DFT results

| formula | symmetry | system | method | remark | result | expt. |
|---|---|---|---|---|---|---|
| AgBr | P63/mmc | - | rev-vdW-DF2 | - | volume per atom 28.6 A^3/atom | AgBr (Fm-3m): volume 24.07 Å³/atom (diffraction) |
| K<sub>2</sub>Ca<sub>4</sub>Si<sub>8</sub>O<sub>21</sub> | P-1, #2 | - | DD-r²SCANH | - | calculated band gap 8.72 eV | - |
| Cs<sub>2</sub>Mg<sub>4</sub>SiF<sub>14</sub> | C2/m, #12 | - | r²SCAN | - | density 3.86 g/cm³; E<sub>compound</sub> − E<sub>competing</sub> phases 33 meV atom⁻¹; cohesive energy per atom 4.83 eV/atom | - |
| AlB2-type ThAl<sub>2</sub> | - | (11-22) surface plane | r²SCAN | - | E<sub>surf</sub> 1.44 J/m2 | - |
| SrTh<sub>13</sub>RuS<sub>13</sub> | R3, #146 | - | r²SCAN+rVV10 | - | density 9.09 g/cm³; E<sub>compound</sub> − E<sub>competing</sub> phases 30 meV atom⁻¹; cohesive energy per atom 6.65 eV/atom; total DOS at the Fermi energy 0.62 per eV per atom | - |
| LiNb<sub>2</sub>S<sub>4</sub> | C2/m, #12 | (11-4) surface plane | r²SCAN+rVV10 | - | WF 4.82 eV | - |
| Bi2Mg4O9 | P-3c1 | - | GGA-PBEsol | - | formation energy -1.91 eV/atom | - |
| TlTaF<sub>6</sub> | Pa-3, #205 | - | r²SCAN | - | bulk modulus B 9 GPa | - |
| lead metastannate (PbSnO<sub>3</sub>) | R-3, #148 | - | r²SCAN | - | bulk modulus B 33 GPa | - |
| Sc<sub>2</sub>RhGa | Fm-3m, #225 | - | r²SCAN | - | formation energy -0.82 eV/atom | - |
| Sr7ZnMn16F48 | P3 | - | HSE | the magnetic order is undecided | magnetization M 0.97 Bohr magnetons per atom | - |
| Zr<sub>2</sub>GeO<sub>6</sub> | C2/c, #15 | - | r²SCAN | - | formation energy -3.08 eV/atom | - |
| ordered InSb<sub>0.25</sub>As<sub>0.25</sub>P<sub>0.5</sub> | Pc, #7 | - | the study of doping limits (r²SCAN+rVV10, against HSE06's band edges) | - | n-type doping limit below the conduction band minimum -0.80 eV; p-type doping limit relative to the valence band maximum -0.59 eV | - |
| Ga<sub>36</sub>AsN<sub>35</sub> | P3m1, #156 | H<sub>i</sub> defect | r²SCAN, against HSE06's band edges | - | defect donor level below the conduction band edge 0.53 eV; acceptor energy level E<sub>A</sub> measured from the top of the valence band 1.96 eV; deepest defect level measured from the nearest band edge 0.53 eV; E<sub>f</sub>(H_i⁺, E<sub>F</sub> = E<sub>VBM</sub>) 0.57 eV | - |
| BaSnSeS | P21/c | (010) surface | r²SCAN+rVV10 | - | ionization potential (IP) 4.21 eV | - |
| tetragonal GeS2 | I-42d | (110) surface | r²SCAN+rVV10 | - | E<sub>surf</sub> 0.60 J/m2 | - |